First-principles data

ZrCo3 in Pm-3m, #221
functional: GGA-PBEsol
bulk elastic modulus: 193 GPa

Ba2FeTaO6 in P4/mmm, #123, -1.6% biaxial strain in the (001) plane
functional: HSE
remark: not the ground state
net spin moment: 0.50 μ_B/atom

Nb5VCoAg in Pmm2, #25
functional: GGA-PBEsol
volume per atom: 16.0 Å^3/atom

Pb4SnS4Te in I4mm, #107
functional: MS0
computed energy gap: 0.68 eV

NaAg3HfTe4 in P-43m, #215
functional: GGA-PBEsol
m_e*: 0.60 m₀

BaYAgSe3 in Cmcm, #63, +1% biaxial strain in the (001) plane
functional: r²SCAN
volume per atom: 27.6 Å^3/atom
measured: unstrained BaYAgSe3 (Cmcm): volume 26.36 Å³/atom (diffraction)

Zr2Co3NiSi4 in C222
functional: r²SCAN
E_f: -0.78 eV/atom

Ca2Ni3 in P-3m1, #164, on the lattice of Sr2Ni3
functional: GGA-PBEsol
computed energy gap: 0.00 eV

BaCeMn2O6 in P4/mmm, #123
functional: MACE-MPA-0 (machine-learned potential)
remark: without LO-TO splitting
highest Γ-point phonon frequency: 462 cm⁻¹

TiRuRhB in F-43m
functional: r²SCAN
bulk elastic modulus: 265 GPa

TiW2CrN4 in P3m1, #156, P3m1 order with 14% unlike pairs
functional: v2-sregTM
density of states within about 0.4 eV of the Fermi energy: 0.547 states/eV per atom

HfIr5Al4 in P4/mmm, #123
functional: GGA-PBEsol
volume per atom: 14.1 Å^3/atom

LiHSe in Cc, #9
functional: B3PW91
computed min. direct gap: 4.163 eV
median energy of optical excitations: 8.378 eV

ordered Ga0.4Al0.6As in Cm, #8
functional: GGA-PBEsol
m_h* (harmonic average over directions): 0.172 m₀

Ca3Ti2O7 in Cmc2_1, #36
functional: rigid-ion Morse (force field)
volume per atom: 12.0 Å^3/atom

HfTa3Si2C6 in P3m1, #156
functional: GGA-PBEsol
computed energy gap: 0.00 eV